First-principles data

r²SCAN+rVV10 gives HfSBr (space group No. 59) a formation energy of -1.67 eV/atom.
a photodiode's simulation (drift-diffusion, with HSE06's gap and AMSET on r²SCAN's bands) gives CuScS2 (space group No. 166) a photodiode bandwidth of 2.68 GHz, a bandwidth-efficiency product of 2.68 GHz, a saturation current density of 152.5 A/cm² and a quantum efficiency at 355 nm of 100 %.
Measurements on BiZn2VO6 (P-1) find a band gap of 2.4 eV (powder, diffuse reflectance). HSE gives BiZn2VO6 (space group No. 2) a calculated band gap of 3.97 eV.
r²SCAN gives the (110) surface of LaNiIn4 (space group Cmcm) (no spin) a work function of 3.59 eV.